Calculated properties

PtFeB (Fmmm) / PW91 / net magnetic moment μ 0.82 μ_B/atom
B1 silver chloride, ε_[110] = +1.5%, uniaxial / MACE-MPA-0+D3(BJ) (machine-learned potential) / average volume per atom 21.1 Å³ per atom; vs experimental value: unstrained AgCl (Fm-3m): volume 21.33 Å³/atom (diffraction)
InCdAgSb2 (Cmc21), +2% (001) biaxial strain / GGA-PBE / cell parameter a 4.390 angstrom / b-axis length 17.60 angstrom / unit cell dimension c 6.931 angstrom / theoretical density 7.178 g/cm^3 / ⟨dNN⟩ 2.956 angstrom / d_min(In–first shell) 3.000 angstrom
L10 MnPt, +1% (110) biaxial strain / optB88-vdW (remark: not the ground state) / average volume per atom 15.2 Å³ per atom; vs experimental value: unstrained MnPt (P4/mmm): volume 14.66 Å³/atom (diffraction)
AgNb3 (Pm-3m) / PET-OMat-S (machine-learned potential) / average volume per atom 18.2 Å³ per atom
Ti2ZrHfO8 (P422) / GGA-PBE / average volume per atom 10.7 Å³ per atom
WTiGe2Si2 (C2) / GGA-PBEsol / DOS within ~0.2 eV of EF 0.408 states/eV per atom
ordered Sc0.75In0.25N (P-43m), +1% (111) biaxial strain / GGA-PBE / strain-induced change in total energy 2.094 meV atom⁻¹ / mean in-plane stress (negative in compression) 2.337 GPa
Mo3WHf2N6 (P3m1), at 3 GPa / r²SCAN / calculated bandgap 0.00 eV
CoMgO2 (Cm) / GGA-PBE / average volume per atom 12.0 Å³ per atom
Cr2RbCs3O5 (Cm) / r²SCAN / maximum local spin moment 2.760 μ_B
CuNi (Cmmm) / GGA-PBEsol / formation energy 0.06 eV atom⁻¹
ZrSiC2 (R3m) / PBE0 / calculated bandgap 2.37 eV
Hf2N2S (P63/mmc), -1.5% (0001) biaxial strain / GGA-PBEsol / harmonic average of the effective mass of holes over crystal directions 0.414 m0 / strain-induced change in total energy 8.137 meV atom⁻¹ / mean in-plane stress (negative in compression) -6.287 GPa
ordered Ge0.5Si0.5O2 (Pmma) / SCAN / average electron effective mass 0.53 m0
Ti3PbSr2O9 (P4/mmm), at 16 GPa / GGA-PBE / average electron effective mass 0.58 m0